## MnSe (P4/nmm, tetragonal)
rev-vdW-DF2 results
volume: 18 Å³ per atom
experiment: MnSe (P63mc): volume = 24.70 Å³/atom (diffraction)

## Al2PAs (R3m, rhombohedral)
GGA-PBEsol results
static dielectric constant: 11

## GeSi2O6 (C2, monoclinic), ε_biax = +1% in the (001) plane
LDA results
calculated smallest direct gap: 4.864 eV

## cubic perovskite ZrBaO3, -1% axial strain in the [111] direction
GGA-PBE results
lattice constant a: 4.229 Å
density: 6.071 g/cm³
mean distance to the nearest neighbour: 2.287 Å
shortest distance from Ba to its first shell of neighbours: 2.978 Å
longest distance from Ba to its first shell of neighbours: 3.003 Å
mean transverse strain: 0.263 %
experiment: unstrained ZrBaO3 (cubic, Pm-3m): a = 4.185 Å; unstrained ZrBaO3 (perovskite type, Pm-3m): density = 6.232 g/cm³ (X-ray cell volume)